Simulation summary

With DFT-HSE06, we obtain for a slab cut parallel to the (010) plane of MgZn2O3 (~15 Å slab cut parallel to the {110} planes of the cubic parent structure) a computed Eg of 3.19 eV.
Calculations on the (10-10) surface of δ′-NbN (P63/mmc) (10.3 Å film) with optB88-vdW yield a computed Eg of 0.00 eV. Measurements on bulk NbN (δ, cubic, Fm-3m) find a band gap of 0 eV (a metal, no gap).
Calculations on ZrNb3N4 (Pm-3m) with DFT-PBE yield a computed Eg of 0.00 eV.
Calculations on B1 PbSe with DFT-HSE06 yield a computed Eg of 0.62 eV. Measurements on it find a band gap of 0.26 eV (rocksalt, direct).
With DFT (LDA), we obtain for a (0001)-oriented Al2O3 surface (P3_121) (11.0 Å thin film) a computed Eg of 3.45 eV. Measurements on bulk Al2O3 (R-3c) find a band gap of 8.8 eV.
Calculations on a (11-20)-oriented Na2PdC2 surface (P-3m1) (6.7 Å thin film) with HSE06@PBE yield a computed Eg of 1.58 eV. Measurements on bulk Na2PdC2 (P-3m1) find a smallest direct gap of 2.09 eV (powder, diffuse reflectance).
Calculations on SrSi2 (P4_332) with optB86b-vdW yield a computed Eg of 0.00 eV. As measured, it has a band gap of 0.04 eV (SrSi2 type, thermal gap from carrier density at 180-300 K, Hall carrier density).
Calculations on a (0001)-oriented alpha-quartz SiO2 surface (P3_221) (5.5 Å thin film) with LAK yield a computed Eg of 4.03 eV. In experiments on bulk SiO2 (quartz, P3121), the band gap is 9.0 eV (approximate).
Calculations on a (110)-oriented rock-salt NaCl surface (4.0 Å thin film) with HSE06@PBE yield a computed Eg of 5.77 eV. In experiments on bulk NaCl (Fm-3m), the band gap is 8.97 eV.
Calculations on a (110)-oriented Mo surface (Im-3m) (15.6 Å thin film) with DFT-r2SCAN yield a computed Eg of 0.00 eV. When bulk Mo (Im-3m) is measured, the band gap is 0 eV (a metal, no gap).
With DFT-PBE, we obtain for PbSi2Ge3 (Pmn2_1) a computed Eg of 0.00 eV.
Calculations on ordered PbHf0.5Ti0.5O3 (P4mm) with DFT-PBE yield a computed Eg of 2.35 eV.